Calculated properties

- LiBi (P4/mmm): r²SCAN (remark: without LO-TO splitting) highest zone-center phonon frequency 249 cm⁻¹
- trigonal ordered Ga0.75Al0.25N (P3m1), +3% biaxial strain in (0001), no Poisson relaxation: r²SCAN (remark: without LO-TO splitting) highest zone-center phonon frequency 740 cm⁻¹
- SnS2 (Fd-3m), -1% uniaxial strain along [110]: r²SCAN (remark: without LO-TO splitting) highest zone-center phonon frequency 323 cm⁻¹ [experiment: unstrained SnS2 (P-3m1): highest zone-centre phonon 339 cm⁻¹ (single crystal, room-temperature far-infrared reflectivity)]
- HgZnSeTe (R3m), +2% uniaxial strain along [11-20]: Stillinger-Weber (force field) (remark: without LO-TO splitting) highest zone-center phonon frequency 289 cm⁻¹
- rock salt tin selenide (Fm-3m): DFT-LDA (remark: without LO-TO splitting) highest zone-center phonon frequency 45 cm⁻¹
- tetragonal niobium phosphide (I41md), uniaxial strain ∥ [110]: -2%: WC (remark: without LO-TO splitting) highest zone-center phonon frequency 395 cm⁻¹ [experiment: unstrained NbP (I41md): highest zone-centre phonon 391 cm⁻¹ (single crystal, Raman at room temperature)]
- WC-type niobium nitride: GGA-PBE (remark: without LO-TO splitting) highest zone-center phonon frequency 514 cm⁻¹
- layered hexagonal scandium nitride: PET-OMAD-S (machine-learned potential) (remark: without LO-TO splitting) highest zone-center phonon frequency 508 cm⁻¹ [experiment: ScN (Fm-3m): highest zone-centre phonon 340.7 cm⁻¹ (film, spectroscopic ellipsometry)]
- NaCl-type yttrium antimonide, at the lattice parameters of YBi: GGA-PBE (remark: without LO-TO splitting) highest zone-center phonon frequency 138 cm⁻¹
- wurtzite mercury selenide (P63mc), at the lattice parameters of CdSe: GGA-PBE (remark: without LO-TO splitting) highest zone-center phonon frequency 174 cm⁻¹ [experiment: unstrained HgSe (F-43m): highest zone-centre phonon 133 cm⁻¹ (90 K, Raman scattering)]
- orthorhombic ordered Ga0.5In0.5As0.5Sb0.5 (Pmm2): GGA-PBE (remark: without LO-TO splitting) highest zone-center phonon frequency 212 cm⁻¹
- cubic GeCO4 (F-43m): GGA-PBEsol (remark: without LO-TO splitting) highest zone-center phonon frequency 1244 cm⁻¹